PET-OMat-S (machine-learned potential) run on Mg2ZrTaN4 [Cmmm] finished: energy difference ΔE with respect to the P2/m ordered configuration = -12.26 meV atom⁻¹
DFT-PBEsol run on K2NiH4 [I4/mmm], shear strain of +1.5% between the [001] and [100] directions finished: E_strained − E_unstrained = 0.092 meV atom⁻¹, shearing stress = 0.120 GPa
DFT-r2SCAN run on Sr3As2 [R-3c] finished: electron band mass = 0.21 m₀
v2-sregTM run on Y4SeO2 [R-3m], +1% biaxial strain in the (11-20) plane finished: density of states within about 0.2 eV of the Fermi energy = 0.479 states/eV per atom
DFT-r2SCAN run on AgAlZrTe4 [I-4] finished: E_f = -0.54 eV atom⁻¹
M08-SO run on Hf2Sn3S10 [P-3m1] finished: calculated energy band gap = 4.06 eV
PET-OMat-S (machine-learned potential) run on NiAg2Cu5 [Pmmm] finished: E_f = 0.11 eV atom⁻¹
DFT-PBEsol run on SmAgPb [P6_3mc], shear strain of +2.25% between the [1-100] and [0001] directions finished: net magnetic moment μ = 1.91 Bohr magnetons per atom
DFT-r2SCAN run on MgCoSn2O6 [R3] finished: electron band mass = 0.29 m₀
SevenNet-0 (machine-learned potential) run on NbMoCo3Al3 [Pmm2] finished: cell volume per atom = 13.8 Å³/atom
DFT-r2SCAN run on VW3O8 [Pmmm] finished: crystallographic density Dx = 9.314 g/cc, average nearest-neighbor distance = 1.958 angstrom, lattice parameter a = 5.495 angstrom, unit-cell edge length b = 6.856 angstrom, c lattice constant = 6.914 angstrom
DD-RSH-CAM run on Y3GaO6 [Cmc21], at 5 GPa finished: calculated energy band gap = 6.85 eV [measured: Y3GaO6 (Cmc21) at ambient pressure: band gap = 5.49 eV (powder, UV-visible absorption)]
DFT-PBEsol run on RuAgF6 [P-31c], pressurized to 10 GPa finished: maximum local spin moment = 1.554 μ_B
DFT-PBEsol run on ScMn2Al4 [I4/mmm] (remark: without LO-TO splitting) finished: top zone-centre optical mode = 405 cm^-1
DFT-PBEsol run on Mn3Fe2Co2 [Fmmm], +0.8% uniaxial strain along [001] finished: cell volume per atom = 10.7 Å³/atom
PET-OMAD-S (machine-learned potential) run on BaAl4 [I4/mmm], +1.5% biaxial strain in the (001) plane, other dimensions held finished: E_strained − E_unstrained = 3.545 meV atom⁻¹, direction-averaged in-plane stress σip (positive for tension) = 1.586 GPa
SevenNet-l3i5 (machine-learned potential) run on C6H8Cl2N2Pt [P2/c] (remark: doubtful: it includes the strain energy of another functional's geometry) finished: E_f = -0.25 eV atom⁻¹
BEEF-vdW run on VPt4Ni3Si4 [Pm] finished: density of states within about 0.4 eV of the Fermi energy = 0.590 states/eV per atom
LDA+SOC run on WP [I4_1md] finished: density of states within about 0.2 eV of the Fermi energy = 0.519 states/eV per atom, mean Fermi velocity ⟨vF⟩ = 4.787 10⁵ m/s
SevenNet-0 (machine-learned potential) run on Pt2FePd [Imm2] finished: E_f = -0.09 eV atom⁻¹
rVV10 run on UO3 [P6/mmm] (remark: doubtful) finished: electron band mass = 1.90 m₀
DFT-r2SCAN run on In6AlSb3As4 [R3m] finished: crystallographic density Dx = 6.663 g/cc, average nearest-neighbor distance = 2.838 angstrom, lattice parameter a = 4.079 angstrom, c lattice constant = 71.64 angstrom, average distance from the Sb site to its 6 nearest neighbors = 3.004 angstrom
vdW-DF-cx run on Ru3Ga [Fm-3m] finished: density of states within about 0.2 eV of the Fermi energy = 0.945 states/eV per atom, mean Fermi velocity ⟨vF⟩ = 2.229 10⁵ m/s, spin polarization P close to the Fermi level = -14.37 %, maximum local spin moment = 0.904 μ_B
PET-OMAD-S (machine-learned potential) run on BiNiO3 [R3c], -1% uniaxial strain along [0001] finished: cell volume per atom = 11.0 Å³/atom
DFT-r2SCAN run on Ni2CoSn [F-43m] finished: net magnetic moment μ = 0.56 Bohr magnetons per atom
CHGNet 0.3.0 (machine-learned potential) run on La4As2SSe2 [C2/m], +2% uniaxial strain along [010] finished: E_strained − E_unstrained = 1.406 meV atom⁻¹, applied uniaxial stress (σ > 0 for tension) = 0.738 GPa
r²SCAN+rVV10 run on Ti3SiC4 [P-6m2] finished: cell volume per atom = 11.4 Å³/atom
TM run on Cs4MgCdSn2 [Cm] (remark: doubtful: it includes the strain energy of another functional's geometry) finished: E_f = -0.19 eV atom⁻¹
DFT-PBEsol run on Hf3Zr3PtLi [R3] finished: density of states within about 0.2 eV of the Fermi energy = 1.349 states/eV per atom, GH = 16.41 GPa, Young's modulus (Voigt–Reuss–Hill average) = 46.93 GPa, elastic stiffness constant C11 = 134.0 GPa, elastic stiffness constant C12 = 94.18 GPa, elastic stiffness constant C13 = 106.4 GPa
HISS run on CSe2 [P42/mnm], at 3 GPa finished: electron band mass = 0.59 m₀
DFT-HSE06 run on ordered In0.5Al0.5As [P3m1], -3% biaxial strain parallel to (11-20), zero out-of-plane strain finished: average nearest-neighbor distance = 2.450 angstrom, minimum first-shell distance around As = 2.403 angstrom, maximum first-shell As–neighbour separation r_max = 2.580 angstrom
rev-vdW-DF2 run on tetragonal BiFeO3, ε = +2.4% along [110], all other strain components zero finished: net magnetic moment μ = 0.00 Bohr magnetons per atom [measured: BiFeO3 (perovskite): saturation moment per atom = 0.01 μB (in a saturating field, 5 K, weak ferromagnetism of canted antiferromagnet, epitaxial film, SQUID magnetometry)]